DFT (PBE) predicts that neutral Sc on the Y site (site 2 of 2) in rhombohedral AlScY2O6 (#146) (40-atom cell, chemical potentials of the pure elements) (remark: doubtful: it includes the strain energy of another functional's geometry) has a defect formation energy of 0.4 eV.

optB88-vdW gives Sc substituting for Ti (site 2 of 3) in Ti4Pt4Ge3Si (Amm2) (1 in 8) (remark: doubtful) a net spin moment of the cell of 0.002 μB and a largest spin moment on one atom of 0.000 μB.

DFT (r2SCAN) predicts that B3 beryllium selenide has a calculated widest gap near the Fermi level of 3.130 eV and a calculated gap between filled and empty levels of 3.130 eV. As measured, it has a band gap of 4.3 eV (adamantine, 300 K).

RPBE predicts that substitutional B on the C site (next to 3 Si and 1 Ti) in trigonal Ti2HfSi3C6 (#157) (dopant: B, 16.7%) (remark: doubtful: the moment doesn't fit the electron count, so bands are partly filled on this k-mesh) has a calculated gap between filled and empty levels of 0.000 eV.

DFT (PBEsol) predicts that neutral As on the In site (site 1 of 2) in rhombohedral AlGaIn2As4 (#160) (32-atom supercell) (remark: doubtful) has a net spin moment of the cell of 0.193 μB and a largest spin moment on one atom of 0.024 μB.

DFT (PBE) predicts that a neutral missing N atom in rhombohedral ZrHfCN (#160) (28-atom supercell) (remark: doubtful: the average over energy may be far from the value at the Fermi level itself, and can even change the other way) has a density of states within about 0.4 eV of the Fermi level of 0.227 states/eV per atom.

DFT (r2SCAN) gives TiWO4 (I-4m2) a calculated band gap of 0.0 eV.

PBE0 gives tetragonal SnHfCaSrO6 (#82) a calculated band gap of 6.6 eV.

SCAN predicts that a (001) film of Co2GaAs (about 9 Å thick (on the ordered crystal's own axes), with Pt for the outermost Co) (remark: doubtful) has a density of states within about 0.2 eV of the Fermi level of 0.614 states/eV per atom.

DFT (r2SCAN) predicts that the (001) face of monoclinic copper difluoride (#14) (slab thickness = 4.7 Å) (remark: doubtful: it includes the strain energy of another functional's geometry) has a surface energy of 0.8 J/m².

DFT (PBE) gives rhombohedral dibarium nitride (#166) a density of states within about 0.2 eV of the Fermi level of 0.613 states/eV per atom and a mean Fermi velocity of 2.806 10⁵ m/s.

rVV10 predicts that trigonal ZrHf2S3Se3 (#156) has a calculated gap between filled and empty levels of 0.130 eV.

DFT (LDA) gives the (110) face of NaCl-type stannous selenide (slab thickness = 8.4 Å) an ionization potential of 4.7 eV. Measurements on SnSe (orthorhombic (GeS-type, Pnma)) find an ionisation energy of 4.92 eV ((100) face, XPS secondary cut-off).

DFT (r2SCAN) predicts that the (111) face of cubic carbon (#227) (22.6 Å film with H-terminated surfaces) has an electron affinity of 0.4 eV.

DFT (PBEsol) gives a neutral missing N atom in rhombohedral Ti2CN (#166) (28-atom supercell) a density of states within about 0.4 eV of the Fermi level of 0.292 states/eV per atom.

HSE06@PBE predicts that a (100) film of SiO2 (about 10 Å thick) has a calculated band gap of 6.6 eV.